Calculated properties

[HSE06+SOC] triclinic ZnMoO₄, electrons in the conduction band: (S²σ/τ)_max at T = 300 K = 5.5 ×10¹⁰ W/(m K² s), (S²σ/τ)_max at T = 600 K = 6.9 ×10¹⁰ W/(m K² s), (S²σ/τ)_max at T = 900 K = 6.8 ×10¹⁰ W/(m K² s)
[r2SCAN+SOC] CuZn₃InS₅ [P1, triclinic] (remark: The undoped crystal's own electrons and holes change the coefficient by 10 μV/K or more up to 10¹⁸ per cm³ at 900 K, and the second set's often at heavier doping and lower temperature too. Those values hang on the gap, and on giving electrons and holes the same relaxation time. r2SCAN usually makes a gap too narrow. HSE06 gives these bands a gap of 2.18 eV): undoped electrical conductivity over relaxation time at 900 K = 0.0027 ×10¹⁸ per Ω m s
[r2SCAN+rVV10] MgBr2 [P-3m1]: Mg root mean square displacement (1D RMSD) at 298 K = 0.130 Å, Br root mean square displacement (1D RMSD) at 298 K = 0.123 Å
[r2SCAN+SOC] SmRh₃C [Pm3̄m, cubic] (remark: The undoped crystal's own electrons and holes change the coefficient by 10 μV/K or more up to 10²⁰ per cm³ at 300 K, up to 10²¹ at 600 K and up to 10²¹ at 900 K, and the second set's often at heavier doping and lower temperature too. Those values, of which some even have their sign reversed, hang on the overlap, and on giving electrons and holes the same relaxation time. r2SCAN can close a real gap. In the DFT code and without spin-orbit coupling, HSE06 gives these bands no gap): intrinsic thermopower at 300 K with a scattering rate proportional to the density of states = 7 μV K⁻¹, intrinsic thermopower at 600 K with a scattering rate proportional to the density of states = 23 μV K⁻¹, intrinsic thermopower at 900 K with a scattering rate proportional to the density of states = 29 μV K⁻¹
[HSE06+SOC] Ag₂HgGeTe₃Se [Cm, monoclinic], holes in the valence band: maximum power factor divided by relaxation time at 300 K with a Seebeck coefficient magnitude of at least 100 μV/K = 3.2 ×10¹⁰ W/(m K² s), maximum power factor divided by relaxation time at 600 K with a Seebeck coefficient magnitude of at least 100 μV/K = 18 ×10¹⁰ W/(m K² s)
[r2SCAN+U] Mn₃V₂O₈ [Cmce, orthorhombic]: volume = 11.9 Å³/atom; vs experiment: volume 11.96 Å³/atom (153 K, diffraction)
[HSE06+SOC] BaGaGeH [P3m1, trigonal], electrons in the conduction band: thermoelectric power at 900 K and a carrier density of 1e+18 cm⁻³ = -568 μV K⁻¹, thermoelectric power at 900 K and a carrier density of 1e+19 cm⁻³ = -425 μV K⁻¹, thermoelectric power at 900 K and a carrier density of 1e+20 cm⁻³ = -240 μV K⁻¹, thermoelectric power at 900 K and a carrier density of 1e+21 cm⁻³ = -86 μV K⁻¹
[HSE06+SOC] K4PdP2S8 [P-1], electrons: thermoelectric power at 600 K and a carrier density of 1e+18 cm⁻³ = -694 μV K⁻¹, thermoelectric power at 600 K and a carrier density of 1e+19 cm⁻³ = -496 μV K⁻¹, thermoelectric power at 600 K and a carrier density of 1e+20 cm⁻³ = -297 μV K⁻¹, thermoelectric power at 600 K and a carrier density of 1e+21 cm⁻³ = -94 μV K⁻¹
[HSE06+SOC] RbCdBr₃ [Pnma, orthorhombic], electrons in the conduction band: thermoelectric power at 300 K and a carrier density of 1e+18 cm⁻³ = -353 μV K⁻¹, thermoelectric power at 300 K and a carrier density of 1e+19 cm⁻³ = -168 μV K⁻¹, thermoelectric power at 300 K and a carrier density of 1e+20 cm⁻³ = -49 μV K⁻¹
[r2SCAN+rVV10] RbSmTe2 [R-3m] (remark: 4f levels left out): distance to the convex hull = 0.0 meV per atom, D_calc = 5.37 g/cm3, SOC-corrected formation energy = -1.655 eV atom⁻¹
[r2SCAN meta-GGA] CaZnO₂ [Pna2₁, orthorhombic], at 300 K: 50% thermal conductivity accumulation frequency at 100 nm grain size = 93 cm⁻¹, 90% thermal conductivity accumulation frequency at 100 nm grain size = 201 cm⁻¹
[r2SCAN+SOC] FeGeS [P21/c], holes (remark: The undoped crystal's own electrons and holes change the coefficient by 10 μV/K or more up to 10¹⁹ per cm³ at 600 K and up to 10²⁰ at 900 K, and the second set's often at heavier doping and lower temperature too. Those values, of which some even have their sign reversed, hang on the gap, and on giving electrons and holes the same relaxation time. r2SCAN usually makes a gap too narrow): thermoelectric power at 900 K and a carrier density of 1e+18 cm⁻³ = -149 μV K⁻¹, thermoelectric power at 900 K and a carrier density of 1e+19 cm⁻³ = -123 μV K⁻¹, thermoelectric power at 900 K and a carrier density of 1e+20 cm⁻³ = 141 μV K⁻¹, thermoelectric power at 900 K and a carrier density of 1e+21 cm⁻³ = 262 μV K⁻¹